Calculated properties

Within r²SCAN, the (100) surface of AuCu2Zn in I-4m2 (3.8 Å film) is found to have an E$_{surf}$ of 1.41 J m⁻².
Within HSE, a neutral $\mathrm{V_{Te}}$ center (site 2 of 2) in WMoS$_{2}$SeTe in P3m1, #156 (36-atom cell) is found to have a calculated widest band gap in the vicinity of the Fermi level of 0.218 eV and a calculated occupied-unoccupied gap of 0.218 eV.
Mg$_{2}$Al$_{2}$Se$_{3}$Te$_{2}$ in P$\bar{3}$m1, #164 was studied in r²SCAN+D4, where its electron band mass equals 0.32 m_e.
A slab cut parallel to the (10$\bar{1}$0) plane of GdLa$_{2}$O$_{3}$ (about 9 Å thick (on the ordered crystal's own axes), with Lu for the outermost La) was studied in GGA-PBEsol, where its mean NN distance equals 2.290 Å, its vertical height h between the lowest and highest atoms equals 7.439 Å and its nearest-neighbour separation between a substitutional atom and the host film equals 2.224 Å.
Within HISS, a $\mathrm{Sc_{Ca}}$ center in a sheet of CaS$_{2}$O$_{6}$ (1 in 4) is found to have a calculated widest band gap in the vicinity of the Fermi level of 5.361 eV, a calculated occupied-unoccupied gap of 2.809 eV, a total spin magnetic moment of the cell of 1 Bohr magnetons and a largest single-site spin moment (m$_{max}$) of 0.731 Bohr magnetons.
Within r²SCAN+SOC, Cs$_{2}$PoCl$_{2}$Br$_{4}$ in I4/mmm, #139 is found to have a calculated band gap of 2.24 eV.
Within HSE, CoAsO$_{4}$(110) in Imma, #74 (10.0 Å film) is found to have a CBM depth below vacuum of 4.23 eV.
The (110) surface of MoPt2 in Immm (9.0 Å film) was studied in HSE, where its work function equals 5.36 eV.
Within r²SCAN, Fe$_{3}$GaAl$_{2}$ in P4/mmm, #123 (remark: doubtful: it includes the strain energy of another functional's geometry) is found to have a ΔE$_{f}$ of -0.06 eV/atom.
Within HSE, a neutral $\mathrm{V_{Yb}}$ center in YbHg in Pm$\bar{3}$m, #221 (32-atom cell) (remark: doubtful) is found to have a DOS near E$_{F}$ (about ±0.4 eV) of 0.474 states/eV per atom.
A $\mathrm{Si_{As}}$ center (site 3 of 5) in Al$_{2}$B$_{4}$PAs$_{5}$ in Cm, #8 (1 in 15) was studied in LDA (remark: doubtful: it includes the strain energy of another functional's geometry), where its ΔE$_{sub}$ equals 0.35 eV.
Sc$_{5}$Al$_{3}$(100) in I4/mmm, #139 (6.5 Å film) was studied in GGA-PBEsol, where its E$_{surf}$ equals 1.39 J m⁻².
A $\mathrm{Te_{Bi}}$ center in tristrontium dibismuthide in R$\bar{3}$, #148 (8.33% Te) was studied in HSE, where its calculated occupied-unoccupied gap equals 0.051 eV, its total spin magnetic moment of the cell equals 0.992 Bohr magnetons and its largest single-site spin moment (m$_{max}$) equals 0.043 Bohr magnetons.
Within PET-OMat-S (machine-learned potential), CdSnZn2Te4 in C2/m is found to have a volume of 27.1 Å3/atom.
InB$_{2}$P$_{2}$As(11$\bar{2}$0) in P3m1, #156 (5.2 Å film) was studied in r²SCAN, where its CBM depth below vacuum equals 4.43 eV.
A neutral $\mathrm{Sn_{i}}$ center in Ag$_{4}$GaSn in C2/m, #12 (24-atom cell) was studied in HISS, where its DOS near E$_{F}$ (about ±0.4 eV) equals 0.231 states/eV per atom.
Within r²SCAN, a neutral $\mathrm{V_{P}}$ center in Li$_{6}$PO$_{5}$Br in F$\bar{4}$3m, #216 (52-atom cell) is found to have a total spin magnetic moment of the cell of 5 Bohr magnetons and a largest single-site spin moment (m$_{max}$) of 1.147 Bohr magnetons.
Within r²SCAN, a $\mathrm{Ta_{Ru}}$ center in Ru$_{2}$B$_{3}$ in P6$_{3}$/mmc, #194 (1 in 16) is found to have a cell length a of 2.906 Å, a c-axis length of 12.92 Å, an average distance from the dopant site to its 7 nearest neighbors of 2.259 Å and a per-atom volume change ΔV/V$_{0}$ of 0.966 %.
A $\mathrm{As_{S}}$ center (site 2 of 8) in Hf$_{4}$ZrS$_{8}$Te$_{2}$ in P3m1, #156 (1 in 24) was studied in r²SCAN+D3(BJ), where its cell length a equals 3.699 Å, its c-axis length equals 30.27 Å, its average distance from the dopant site to its 3 nearest neighbors equals 2.652 Å and its per-atom volume change ΔV/V$_{0}$ equals -0.250 %.
Within HISS, InGa$_{3}$PSb$_{3}$ in Amm2, #38 is found to have a calculated widest band gap in the vicinity of the Fermi level of 0.970 eV and a calculated occupied-unoccupied gap of 0.970 eV.
A neutral Ti-on-Ta antisite in Ti6Ta2Mo in P-3 (27-atom cell, from the pure elements) was studied in GGA-PBEsol, where its E$_{f}$ equals -0.18 eV.
Within GGA-PBEsol, La$_{2}$RhIn$_{8}$ in P4/mmm, #123 is found to have a cell length a of 4.674 Å and a c-axis length of 12.29 Å. Experiment gives it a = 4.691, c = 12.3 Å (powder X-ray diffraction of In-flux-grown crystals).
A neutral $\mathrm{V_{Sb}}$ center in Ba$_{7}$BiSb$_{2}$O$_{2}$ in I4/mmm, #139 (24-atom cell, from the pure elements) was studied in r²SCAN+D3(BJ), where its E$_{f}$ equals 4.48 eV.
Sb3Se2S in P1 was studied in OFR2, where its calculated band gap equals 0.00 eV.
Within HSE, a neutral $\mathrm{V_{Li}}$ center in Li$_{2}$MgI$_{4}$ in Cmmm, #65 (42-atom cell) (remark: doubtful: the run may have ended in a false, metastable or unconverged electronic or spin state) is found to have a calculated widest band gap in the vicinity of the Fermi level of 4.230 eV and a calculated occupied-unoccupied gap of 0.000 eV.
MgCu$_{5}$(100) in C2/m, #12 (15.5 Å film) was studied in SG4, where its DOS near E$_{F}$ (about ±0.2 eV) equals 0.302 states/eV per atom.
Within PET-OMat-S (machine-learned potential), Cr$_{4}$AgZnS$_{8}$ in F$\bar{4}$3m, #216 is found to have a bulk modulus K of 82 GPa.
MgMoIr$_{2}$ in P4/mmm, #123 was studied in vdW-DF, where its DOS near E$_{F}$ (about ±0.4 eV) equals 0.584 states/eV per atom.
Co$_{2}$Al$_{3}$ in I4/mmm, #139 was studied in LDA (remark: doubtful: it includes the strain energy of another functional's geometry), where its ΔE$_{f}$ equals -0.50 eV/atom.
Within r²SCAN, a neutral $\mathrm{H_{i}}$ center in Ca$_{2}$InGaN$_{2}$ in P4mm, #99 (24-atom cell, from the pure elements) is found to have an E$_{f}$ of -0.37 eV.
A neutral $\mathrm{V_{Si}}$ center in TaMn$_{2}$Si in Fm$\bar{3}$m, #225 (32-atom cell) was studied in r²SCAN, where its DOS near E$_{F}$ (about ±0.4 eV) equals 0.450 states/eV per atom, its near-E$_{F}$ spin polarization equals -82.94 %, its total spin magnetic moment of the cell equals 12 Bohr magnetons and its largest single-site spin moment (m$_{max}$) equals 1.829 Bohr magnetons.
Within GGA-PBEsol, a $\mathrm{Cu_{Mg}}$ center in MgNi$_{2}$In in P4/mmm, #123 (1 in 8) is found to have a DOS near E$_{F}$ (about ±0.4 eV) of 0.540 states/eV per atom.